Calculated properties

1. Ag3PSe4 (P-43m): PET-OMAD-S (machine-learned potential) formation energy -0.03 eV/atom
2. Zr2GaS4 (P2/m): SG4 computed band gap 0.00 eV
3. HgMg3Se3Te (P3m1): AM05 computed smallest direct gap 0.527 eV
4. Ca4Ir2PdPtZn2 (Cm): hybrid DFT (HSE06) volume 20.8 Å³/atom
5. Ag2GaBSSe3 (P1): DFT-PBEsol (remark: doubtful) mean electronic relative permittivity 9.192, long-wavelength refractive index (mean over directions) 3.032
6. Sr2Cu2Ag (Immm): rSCAN density of states within about 0.2 eV of the Fermi level 0.549 states/eV per atom
7. Sc4PAsBi2 (P2/m), at p = 0.5 GPa: DFT (r2SCAN) density of states within about 0.2 eV of the Fermi level 0.220 states/eV per atom
8. Sc4La3GaO12 (P-1): MACE-MPA-0 (machine-learned potential) shear modulus (Hill average) 42.86 GPa, Young's modulus (Hill average) 115.1 GPa, Poisson's ratio (Hill average) 0.343, longitudinal speed of sound in a polycrystal 5.928 km/s, transverse speed of sound in a polycrystal 2.900 km/s, elastic Debye temperature 402.6 K
9. PoO2 (Fm-3m), +1% biaxial strain in the (001) plane: HISS+SOC volume 13.4 Å³/atom [experiment: unstrained PoO2 (Fm-3m): volume = 15.33 Å³/atom (diffraction)]
10. VRh2Ir (P4/mmm): PET-OMAD-S (machine-learned potential) formation energy -0.43 eV/atom
11. Nb2S5 (C2/c): r2SCAN+D3(BJ) formation energy -0.95 eV/atom
12. BaPdHgIn (R3m): DFT (r2SCAN) density of states within about 0.2 eV of the Fermi level 0.547 states/eV per atom, mean Fermi velocity 4.999 10⁵ m/s
13. HgZn3S2Se2 (Pm): SOGGA (remark: doubtful) static dielectric constant 11.6
14. AgInTe2 (I-42m), +0.5% equibiaxial strain in (110): DFT (r2SCAN) strain normal to the (110) plane -0.069 %
15. CuIn3Sb2Te2 (P-4m2): DFT-PBEsol formation energy -0.13 eV/atom
16. PtIr2Cu (P4/mmm): DFT (r2SCAN) Drude plasma energy (mean over directions) 7.062 eV, Drude plasma energy (in the basal plane) 7.420 eV, Drude plasma energy (along c) 6.284 eV, resistivity times mean free path, ρλ (mean over directions) 5.658 10⁻¹⁶ Ω m², resistivity times mean free path, ρλ (in the basal plane) 5.233 10⁻¹⁶ Ω m², resistivity times mean free path, ρλ (along c) 6.758 10⁻¹⁶ Ω m²
17. Ti3V2WRh3Ga3 (Imm2): DFT (LDA) (remark: doubtful: it includes the strain energy of another functional's geometry) energy of mixing from TiVRhGa and TiWRhGa in the F-43m structure 9.939 meV/atom
18. ZrMoP (P-62m): DFT-PBEsol formation energy -1.09 eV/atom
19. alpha-quartz SiO2: DFT (LDA) computed band gap 5.87 eV [experiment: band gap = 9.0 eV (quartz, approximate)]
20. ThOHBr (R-3m): SevenNet-0+D3(BJ) (machine-learned potential) (remark: without LO-TO splitting) highest zone-center phonon 1322 cm-1
21. Nb3Rh (Pm-3n): OFR2 volume 16.7 Å³/atom [experiment: volume = 16.73 Å³/atom (diffraction)]
22. Be2CdZnS4 (P3m1): GAM elastic Debye temperature 380.2 K
23. GeSiC2 (P-4m2), -1.2% biaxial strain in the (001) plane: r2SCAN+D3(BJ) volume 10.8 Å³/atom
24. Sn4SSeTe2 (R3m): DFT (r2SCAN) computed band gap 0.29 eV